Task: estimate the MACE-MPA-0 (machine-learned potential) result for the (100) surface of Mn3Co (I4/mmm) (8.7 Å film).
Answer: E_surf 2.50 J m-2

Q: What does DFT-HSE06 give for the (101) surface plane of CaSc₄Zn₅ (P4/mmm, tetragonal) (13.2 Å film)?
A: The calculated bandgap energy is 0.00 eV.

Q: What does LDA (VWN) give for Co₄Pt₃Pd (P4/mmm, tetragonal)?
A: The average DOS within approximately ±0.4 eV of the Fermi level is 1.250 states/eV per atom, the degree of spin polarisation around E_F is -54.23 % and the highest spin magnetic moment among all atomic sites is 1.841 μ_B.

Q: What does r²SCAN+D3(BJ) give for the (101) surface plane of Ti₅Rh₄Pd (P4/mmm, tetragonal) (11.5 Å film)?
A: The vacuum work function is 3.85 eV.

Q: What does HISS give for an isolated sheet of ordered GaSe₀.₅S₀.₅ (P2/m, monoclinic) (2 layers)?
A: The calculated smallest valence-to-conduction band gap at the same k-point is 3.015 eV and the hole eff. mass (directional harmonic avg.) is 5.045 m₀.

Q: What does DFT-PBEsol give for the (110) surface plane of monoclinic AlNbO₄ (3.6 Å film)?
A: The E_surf is 0.78 J m-2.

Q: What does DFT-r2SCAN give for the neutral V_P defect (site 2 of 2) in ordered NbAs₀.₅P₀.₅ (Cm, monoclinic) (24-atom cell)?
A: The mean outward displacement of first-shell atoms from the defect site is 0.043 Å and the largest displacement of a host atom is 0.070 Å.

Task: estimate the DFT (LDA) result for the (111) surface plane of Pt₃O₄ (Pm-3n, cubic) (4.8 Å film) (remark: doubtful: it includes the strain energy of another functional's geometry).
Answer: E_surf 2.00 J m-2

Task: estimate the DFT-PBEsol result for the (11-20) surface plane of BaMgCu₂ (R-3m, rhombohedral) (6.8 Å film).
Answer: vacuum work function 3.02 eV

Task: estimate the DFT-HSE06 result for the neutral Hᵢ defect in RbCd₄P₂As (R-3m, rhombohedral) (32-atom cell).
Answer: calculated largest energy gap near the Fermi level 0.322 eV and calculated HOMO-LUMO gap 0.000 eV

Q: What does DFT-PBEsol give for P substituting for S (next to 1 Mo and 2 Nb) in a sheet of NbMoS2Se2 (1 in 12)?
A: The ΔE_sub is 1.92 eV.

Task: estimate the PET-OMat-S (machine-learned potential) result for the neutral Yᵢ defect in YNbSn (P4/nmm, tetragonal) (24-atom cell, from the pure elements).
Answer: formation enthalpy 3.78 eV

Task: estimate the DFT-PBEsol result for the neutral Co_Ti defect (next to 4 Co, 1 Rh and 9 Ti) in Ti₄RhCo (P4/mmm, tetragonal) (24-atom cell).
Answer: mean outward displacement of first-shell atoms from the defect site -0.023 Å and largest displacement of a host atom 0.162 Å

Q: What does vdW-DF-cx give for Sr₄Ca₄MgAg₃ (P1, triclinic) (remark: doubtful: it includes the strain energy of another functional's geometry)?
A: The enthalpy of mixing ΔH_mix from the C2/m end members SrCaAg and SrCaMg is 9.807 meV atom⁻¹.

Q: What does PET-MAD-S 1.6 (machine-learned potential) give for In₃GaAs₂Sb₂ (C2/m, monoclinic)?
A: The lowest zone-center optical phonon frequency (negative if imaginary) is -49.75 cm^-1.

Measurements on In2O3 (Ia-3) find a formation enthalpy of -925.8 kJ/mol (298 K, Kubaschewski thermochemical tables).
Q: What does DFT-HSE06 give for bixbyite In2O3 (Ia-3) (remark: doubtful: it includes the strain energy of another functional's geometry)?
A: The ΔE_f is -1.63 eV/atom.

Q: What does DFT-r2SCAN give for the (100) surface plane of LaAgSb₂ (P4/nmm, tetragonal) (4.4 Å film) (remark: doubtful)?
A: The average DOS within approximately ±0.2 eV of the Fermi level is 0.319 states/eV per atom.

Task: estimate the optB88-vdW result for HfAgZn (P-62m, hexagonal).
Answer: average DOS within approximately ±0.4 eV of the Fermi level 0.583 states/eV per atom

Q: What does PET-OMat-S (machine-learned potential) give for BeTl₂SiTe₄ (I-42m, tetragonal)?
A: The ΔE_f is -0.26 eV/atom.

Task: estimate the MACE-MPA-0 (machine-learned potential) result for SrMgZn2 (R-3m).
Answer: ΔE_f -0.17 eV/atom

Task: estimate the DFT-r2SCAN result for the (100) surface of FrNa2Bi (Pmmn) (8.2 Å film).
Answer: mean NN distance 3.356 Å, slab thickness between the outermost nuclei 6.359 Å and separation of the closest pair of atoms 3.076 Å

Task: estimate the DFT-r2SCAN result for the P_Se defect in a sheet of PtTa₂S₄Se₂ (1 in 10) (remark: doubtful).
Answer: vacuum work function 5.36 eV

Q: What does DFT-r2SCAN give for the neutral V_Ru defect (next to 8 Al) in RuCoAl₂ (Pmm2, orthorhombic) (24-atom cell)?
A: The average DOS within approximately ±0.4 eV of the Fermi level is 0.476 states/eV per atom.

Q: What does DFT-r2SCAN give for a neutral Rh interstitial in YRhAu2 (I4/mmm) (36-atom cell)?
A: The largest displacement of a host atom is 1.095 Å.